Simulation summary

Compound; Space group; Method; Remark; Result; experiment
cobalt (Co); Fm-3m; optB86b-vdW; -; "stiffness matrix element C12 184.2 GPa; stiffness matrix element C44 154.3 GPa; maximum local spin moment 1.583 μB; Poisson's ratio (Voigt–Reuss–Hill average) 0.294; vL (polycrystal) 6.335 km s⁻¹; shear sound speed (polycrystalline) 3.424 km s⁻¹"; "C12 = 160 GPa (298 K), C44 = 92 GPa (298 K), Poisson's ratio = 0.337 (β (fcc), 298 K); Co (P63/mmc): longitudinal speed of sound = 5.73 km/s (298 K), transverse speed of sound = 3000 m/s, or 3 km/s; Co (cubic close-packed (fcc), nanocrystalline, Fm-3m): ordered moment = 1.8 μB (film, 21.6 nm, for Co, 300 K, SQUID magnetometry)"
L12 Pt3Fe; Pm-3m; PBEsol; not the ground state; "stiffness matrix element C12 211.1 GPa; stiffness matrix element C44 121.4 GPa; maximum local spin moment 3.144 μB; Poisson's ratio (Voigt–Reuss–Hill average) 0.331; vL (polycrystal) 4.597 km s⁻¹; shear sound speed (polycrystalline) 2.312 km s⁻¹"; ordered moment = 3.3 μB (Cu3Au type, for Fe, atomically ordered, neutron diffraction)
bcc iron; -; PBE; -; "stiffness matrix element C12 152.7 GPa; stiffness matrix element C44 94.97 GPa; maximum local spin moment 2.271 μB"; C12 = 134.6 GPa (α), C44 = 116 GPa (α, 298 K), ordered moment = 2.18 μB (for Fe, spin moment, 3d plus 4s, neutron diffraction)
nickel (Ni); -; r2SCAN+rVV10; -; "stiffness matrix element C12 179.7 GPa; stiffness matrix element C44 148.9 GPa; maximum local spin moment 0.736 μB; Poisson's ratio (Voigt–Reuss–Hill average) 0.291; vL (polycrystal) 6.310 km s⁻¹; shear sound speed (polycrystalline) 3.424 km s⁻¹"; C12 = 147.3 GPa (fcc), C44 = 123.5 GPa (fcc, single crystal, 300 K), ordered moment = 0.62 μB (for Ni, neutron scattering), Poisson's ratio = 0.31 (polycrystal, 295 K), longitudinal speed of sound = 5.81 km/s (298 K), transverse speed of sound = 2990 m/s (polycrystal, unmagnetized)
Co-Sn compound CoSn; Pm-3m; r2SCAN; -; "stiffness matrix element C12 96.67 GPa; stiffness matrix element C44 3.70 GPa; maximum local spin moment 1.093 μB; Poisson's ratio (Voigt–Reuss–Hill average) 0.445; vL (polycrystal) 4.034 km s⁻¹; shear sound speed (polycrystalline) 1.275 km s⁻¹"; -
Fe-Ni compound FeNi2; I4/mmm; PBEsol; -; "stiffness matrix element C12 72.20 GPa; stiffness matrix element C13 176.0 GPa; stiffness matrix element C33 319.1 GPa; stiffness matrix element C44 146.0 GPa; maximum local spin moment 2.539 μB"; -
awaruite (Ni3Fe); -; PBE; -; "stiffness matrix element C12 155.4 GPa; stiffness matrix element C44 132.9 GPa; maximum local spin moment 2.899 μB; Poisson's ratio (Voigt–Reuss–Hill average) 0.288; vL (polycrystal) 6.113 km s⁻¹; shear sound speed (polycrystalline) 3.336 km s⁻¹"; C12 = 148 GPa (298 K), C44 = 123 GPa (rectangular parallelepiped resonance), ordered moment = 2.97 μB (Cu3Au type (L1_2), for Fe, 298 K, neutron diffraction and magnetization)